KAgC2 (P4/mmm): calculated and measured properties

Highest zone-center phonon (calculated without LO-TO splitting). Measurements give 1963 cm⁻¹ (Raman). Calculations give 2055 cm⁻¹ with PBE0, 1981 cm⁻¹ with DFT (PBEsol), 1935 cm⁻¹ with MACE-MPA-0 (machine-learned potential), 2049 cm⁻¹ with HSE06 hybrid DFT, 2111 cm⁻¹ with HISS, 2014 cm⁻¹ with r2SCAN meta-GGA, 1971 cm⁻¹ with optB86b-vdW, 2001 cm⁻¹ with DFT-LDA, 1962 cm⁻¹ with vdW-DF2 and 1960 cm⁻¹ with PET-OMat-S (machine-learned potential).